When hexagonal LuCo₃B₂ (P6/mmm) is calculated with PBEsol, the lattice constant a is 4.890 Å, the lattice constant c is 2.980 Å, the density is 10.05 g/cm³, the mean distance to the nearest neighbour is 2.181 Å and the mean distance from Co to its 4 nearest neighbours is 2.052 Å. Experimentally, it has a = 4.959, c = 3.035 Å (diffraction).

We ran r2SCAN+D3(BJ) on monoclinic WMoS₂Se₂ (Pm) and found that its lattice constant a is 5.598 Å, its lattice constant b is 3.234 Å, its lattice constant c is 12.72 Å and its β of the conventional cell is 90.48 °.

When an Al atom occupying a Si lattice site in monoclinic GeSiN₂O (P2₁) (1 of 6 replaced) is calculated with PBEsol, the lattice constant a is 5.410 Å, the lattice constant b is 5.029 Å, the lattice constant c is 5.434 Å, the mean distance from the doped site to its 4 nearest neighbours is 1.819 Å and the change in volume per atom is 2.248 %.

We ran PBEsol on a Cl atom occupying a S lattice site (next to 4 Cd) in rhombohedral Cd₃ZnS₂Se₂ (R3m) (with 12.5% chlorine) and found that its lattice constant a is 4.156 Å, its lattice constant c is 40.91 Å, its mean distance from the doped site to its 4 nearest neighbours is 2.739 Å and its change in volume per atom is 1.954 %.

When tetragonal hafnium titanate (I-4m2) is calculated with PBEsol, the lattice constant a is 3.869 Å, the lattice constant c is 10.04 Å, the density is 6.419 g/cm³, the mean distance to the nearest neighbour is 1.974 Å and the shortest distance between two atoms is 1.965 Å. In experiments on HfTiO4 (Pbcn), the density is 7.21 g/cm³.

When a Si atom occupying an Al lattice site in trigonal Cu₂InAlO₄ (P-3m1) (1 of 4 replaced) is calculated with PBE, the lattice constant a is 3.085 Å, the lattice constant c is 11.77 Å, the mean distance from the doped site to its 6 nearest neighbours is 1.891 Å and the change in volume per atom is -0.152 %.

We ran PBE on trigonal GaAlN₂ (P3m1) and found that its lattice constant a is 3.171 Å, its lattice constant c is 5.143 Å, its density is 4.624 g/cm³, its mean distance to the nearest neighbour is 1.922 Å and its shortest distance between two atoms is 1.908 Å.

We ran r²SCAN on TaW3Si8 (P4/mmm) and found that its lattice constant a is 4.561 Å and its lattice constant c is 7.890 Å.

We ran r²SCAN on an In atom occupying a Si lattice site (next to 1 Ge, 4 Si and 5 W) in orthorhombic W₃GeSi₅ (Fmm2) (with 6.67% indium) and found that its lattice constant a is 4.597 Å, its lattice constant b is 13.79 Å, its lattice constant c is 7.962 Å, its mean distance from the doped site to its 10 nearest neighbours is 2.718 Å and its change in volume per atom is 2.475 %.

We ran r²SCAN on a Zn atom occupying a Li lattice site (site 1 of 2) in rhombohedral Li₂TaNbO₆ (R3) (1 of 8 replaced) and found that its lattice constant a is 5.155 Å, its lattice constant c is 13.87 Å, its mean distance from the doped site to its 6 nearest neighbours is 2.155 Å and its change in volume per atom is 1.030 %.

When a Si atom occupying an Al lattice site in tetragonal GaAlAs₂ (P-4m2) (+2% (001) epitaxial strain, dopant fraction 1/8) is calculated with PBE, the lattice constant a is 4.144 Å, the lattice constant c is 5.663 Å, the mean distance from the doped site to its 4 nearest neighbours is 2.446 Å and the change in volume per atom is 0.257 %.

When a Cu atom occupying a Mg lattice site (site 2 of 3) in monoclinic Mg₃Zn₅O₈ (Pm) (1 of 6 replaced) is calculated with PBEsol, the lattice constant a is 7.666 Å, the lattice constant b is 3.253 Å, the lattice constant c is 7.621 Å, the mean distance from the doped site to its 4 nearest neighbours is 1.986 Å and the change in volume per atom is -0.096 %.

When Ti substituting for Sc (site 3 of 3) in Sc5GaN6 (P-3m1) (1 in 20) is calculated with r²SCAN, the lattice constant a is 3.148 Å, the lattice constant c is 15.29 Å, the mean distance from the doped site to its 6 nearest neighbours is 2.162 Å and the change in volume per atom is -0.970 %.

We ran PBEsol on monoclinic hafnium zirconate (P2₁/m) and found that its lattice constant a is 5.153 Å, its lattice constant b is 3.570 Å, its lattice constant c is 7.137 Å, its density is 8.439 g/cm³, its mean distance to the nearest neighbour is 2.064 Å and its β of the conventional cell is 90.01 °.

We ran PBE on N substituting for C in MgCu2ZrC2 (P4/mmm) (25% N) and found that its lattice constant a is 4.590 Å, its lattice constant c is 3.794 Å, its mean distance from the doped site to its 2 nearest neighbours is 1.919 Å and its change in volume per atom is -1.459 %.

We ran r²SCAN on a vanadium atom occupying a Ti lattice site (site 1 of 2) in orthorhombic HfZrTi₂O₈ (Cmm2) (with 25% vanadium) and found that its lattice constant a is 6.641 Å, its lattice constant b is 6.669 Å, its lattice constant c is 6.203 Å, its mean distance from the doped site to its 6 nearest neighbours is 1.957 Å and its change in volume per atom is -0.776 %.

When NaTiWO4 (P3m1) is calculated with PBE+D3(BJ), the lattice constant a is 2.883 Å, the lattice constant c is 10.53 Å, the density is 6.978 g/cm³, the mean distance to the nearest neighbour is 2.069 Å and the mean spacing of the layers is 10.53 Å.

When Ni substituting for Cu in CuSe2 (Pa-3) (1 in 8) is calculated with PBEsol, the lattice constant a is 6.024 Å, the mean distance from the doped site to its 6 nearest neighbours is 2.426 Å and the change in volume per atom is -1.150 %.

We ran PBE on hexagonal Nb₄AlC₃ (P6₃/mmc) and found that its lattice constant a is 3.145 Å and its lattice constant c is 24.28 Å. As measured, it has a = 3.12, c = 24.12 Å (MAX phase).

We ran PBEsol on rhombohedral ScInN₂ (R-3m) and found that its lattice constant a is 3.249 Å, its lattice constant c is 15.55 Å, its density is 6.582 g/cm³, its mean distance to the nearest neighbour is 2.261 Å and its shortest distance between two atoms is 2.241 Å.

We ran PBE on monoclinic ScGa₃O₆ (Cm) and found that its lattice constant a is 11.34 Å, its lattice constant b is 3.104 Å and its lattice constant c is 6.533 Å.

When a Bi atom occupying a Hf lattice site in rhombohedral Hf₂Zr₂C₃N (R-3m) (1 of 8 replaced) is calculated with r²SCAN, the lattice constant a is 3.316 Å, the lattice constant c is 32.43 Å, the mean distance from the doped site to its 6 nearest neighbours is 2.461 Å and the change in volume per atom is 2.453 %.

When hexagonal KMo₃S₃ (P6₃/m) is calculated with LDA, the lattice constant a is 8.518 Å and the lattice constant c is 4.368 Å. In the lab, it shows a = 8.76, c = 4.42 Å.

When Bi substituting for Si (next to 3 Si and 1 Sn) in SnSi7 (P-43m) (1 in 28) is calculated with PBE, the lattice constant a is 5.652 Å, the mean distance from the doped site to its 4 nearest neighbours is 2.734 Å and the change in volume per atom is 2.179 %.

We ran PBEsol on a Cu atom occupying a Ge lattice site (next to 3 S) in trigonal Ge₃SSeTe (P3m1) (1 of 12 replaced) and found that its lattice constant a is 3.890 Å, its lattice constant c is 10.16 Å, its mean distance from the doped site to its 3 nearest neighbours is 2.278 Å and its change in volume per atom is -1.493 %.

We ran PBE+D3(BJ) on trigonal Zr₂S₃Te (P3m1) and found that its lattice constant a is 3.595 Å and its lattice constant c is 12.51 Å.

When an Ag atom occupying a Mg lattice site (site 2 of 2) in trigonal Mg₄GeSiO₈ (P3m1) (with 12.5% silver) is calculated with PBE, the lattice constant a is 6.151 Å, the lattice constant c is 4.913 Å, the mean distance from the doped site to its 6 nearest neighbours is 2.342 Å and the change in volume per atom is 3.624 %.

When a C atom occupying a N lattice site in wurtzite indium mononitride (P6₃mc) (1 of 18 replaced) is calculated with PBEsol, the lattice constant a is 3.538 Å, the lattice constant c is 5.743 Å, the mean distance from the doped site to its 4 nearest neighbours is 2.163 Å and the change in volume per atom is 0.433 %.

When cubic Nb₃Rh (Pm-3n) is calculated with PBE, the lattice constant a is 5.159 Å. When it is measured, a = 5.132 Å.

When rhombohedral GaAlNP (R3m) is calculated with r²SCAN, the lattice constant a is 3.467 Å and the lattice constant c is 17.45 Å.

We ran r2SCAN+D3(BJ) on Hf2SSe3 (Pm) and found that its lattice constant a is 6.139 Å, its lattice constant b is 3.715 Å, its lattice constant c is 6.425 Å, its density is 7.094 g/cm³, its mean distance to the nearest neighbour is 2.597 Å and its β of the conventional cell is 90.14 °.

We ran rev-vdW-DF2 on a Ga atom occupying a Cd lattice site (next to 6 Se) in monoclinic Sn₂Cd₂SSe₃ (Pm) (with 25% gallium) and found that its lattice constant a is 4.108 Å, its lattice constant b is 4.135 Å, its lattice constant c is 11.52 Å, its mean distance from the doped site to its 6 nearest neighbours is 2.869 Å and its change in volume per atom is -0.503 %.